First-principles data

| compound | symmetry | system | theory | remark | result | experimental value |
|---|---|---|---|---|---|---|
| manganese diselenide | #205 | - | revPBE | - | D(E) averaged from about 0.4 eV below to about 0.4 eV above E_F 0.618 states/eV per atom; spin polarization near the Fermi level -83.63 %; largest local magnetic moment (spin contribution) 1.148 μB | MnSe2 (pyrite, Pa-3): ordered moment = 5 μB (for Mn) |
| Hf₆TaC₄N₃ | #160 | - | r2SCAN | - | D(E) averaged from about 0.4 eV below to about 0.4 eV above E_F 0.198 states/eV per atom | - |
| spinel iron chromium sulfide | #227 | - | r2SCAN | not the ground state; doubtful | D(E) averaged from about 0.4 eV below to about 0.4 eV above E_F 0.409 states/eV per atom; spin polarization near the Fermi level -88.96 % | - |
| Ru₂CoPtSi₈ | #99 | - | r2SCAN | - | D(E) averaged from about 0.4 eV below to about 0.4 eV above E_F 0.398 states/eV per atom | - |
| ZnFeGa₄O₈ | #216 | pressure: 9 GPa | LDA | doubtful | D(E) averaged from about 0.4 eV below to about 0.4 eV above E_F 0.214 states/eV per atom; spin polarization near the Fermi level -96.48 % | - |
| TaW₃Se₆Te₂ | #6 | - | PBE+D3(BJ) | doubtful | D(E) averaged from about 0.4 eV below to about 0.4 eV above E_F 0.278 states/eV per atom | - |
| ordered W₀.₅Mo₀.₅Al₅ | #149 | ε_[112̄0] = +1%, uniaxial | PBE | - | D(E) averaged from about 0.4 eV below to about 0.4 eV above E_F 0.192 states/eV per atom | - |
| Ti₂ZrVSe₈ | #164 | - | rVV10 | - | D(E) averaged from about 0.4 eV below to about 0.4 eV above E_F 0.434 states/eV per atom; spin polarization near the Fermi level 35.51 %; largest local magnetic moment (spin contribution) 1.185 μB | - |
| W2Sn2SSe7 | Pm | - | r2SCAN | - | D(E) averaged from about 0.4 eV below to about 0.4 eV above E_F 0.180 states/eV per atom | - |
| Mg₁₀AlAs | #38 | - | PBE | - | D(E) averaged from about 0.4 eV below to about 0.4 eV above E_F 0.382 states/eV per atom | - |
| TaSn₄S₁₀ | #164 | ε_[11̄00] = +0.8%, uniaxial | rVV10 | - | D(E) averaged from about 0.4 eV below to about 0.4 eV above E_F 0.178 states/eV per atom; strain-induced change in total energy 0.531 meV atom⁻¹; applied uniaxial stress (σ > 0 for tension) 0.886 GPa | - |
| Cu₇MnAs₄ | #111 | pressure: 1 GPa | PBE | - | D(E) averaged from about 0.4 eV below to about 0.4 eV above E_F 0.350 states/eV per atom; spin polarization near the Fermi level 28.11 %; largest local magnetic moment (spin contribution) 2.712 μB | - |
| W₂Mo₂SeTe₇ | #6 | +2% biaxial strain in (001), no Poisson relaxation | PBE+D3(BJ) | - | D(E) averaged from about 0.4 eV below to about 0.4 eV above E_F 0.357 states/eV per atom; strain-induced change in total energy 10.86 meV atom⁻¹; mean biaxial stress (tension positive) 3.555 GPa | - |
| KNb₄O₅F | #123 | - | SCAN | - | D(E) averaged from about 0.4 eV below to about 0.4 eV above E_F 0.200 states/eV per atom | - |
| ZrNbO4 | P21212 | on the lattice of ZrTiO4 | MS2 | doubtful: a missing or small moment may come from starting with too little spin, or none | D(E) averaged from about 0.4 eV below to about 0.4 eV above E_F 0.494 states/eV per atom | - |
| NbMnP | #62 | - | LAK | - | D(E) averaged from about 0.4 eV below to about 0.4 eV above E_F 0.548 states/eV per atom; spin polarization near the Fermi level 8.95 %; largest local magnetic moment (spin contribution) 2.677 μB | ordered moment = 1.2 μB (orthorhombic Pnma, for Mn, earlier magnetic structure determination) |